First-principles data

compound  symmetry  theory  mean atomic volume [Å³/atom]  measured
Bi3LiO8  No. 14  r2SCAN meta-GGA  13  -
Sr3Lu(BO3)3  P63mc  HSE06 hybrid DFT  13  -
FeLaGe2O7  No. 152  r²SCAN+U  14  -
rhombohedral CrCl3  -  r²SCAN+rVV10  22  CrCl3 (P3212): volume 22.60 Å³/atom (diffraction)